Benchmark for rock-salt YS (Fm-3m)

Debye temperature: calculated: HSE06+D3 396 K; HSE06 366.1 K; MACE-MPA-0 (machine-learned potential) 381 K; PBE 367.9 K; HSEsol 389 K; PBE+D3 349 K; r2SCAN 380.8 K; LDA 391.5 K; revPBE+D3 348 K; revTPSS 348 K; RPBE 333 K; PBEsol 378.2 K; BEEF-vdW 336 K; PBE0 357 K | expt.: 387 K (NaCl structure, from elastic constants); 358 K (single crystal, calorimetric, low-temperature specific heat)
Mean speed of sound: calculated: r2SCAN 3.55 km/s | expt.: 3.546 km/s (single crystal, isotropic average of ultrasonic single-crystal elastic constants)
Lattice constant a: calculated: BLYP 5.619 Å; B3LYP 5.577 Å; LDA 5.417 Å; rev-vdW-DF2 5.501 Å; r2SCAN 5.524 Å; PBE 5.528 Å; PBE+D3 5.467 Å; rVV10 5.571 Å; PBE0 5.502 Å; vdW-DF3-opt2 5.493 Å; r2SCAN0 5.508 Å; PBEsol 5.458 Å; HSE06 5.504 Å; r2SCAN+D4 5.509 Å | expt.: 5.5 Å (NaCl structure); 5.489 Å (powder X-ray diffraction)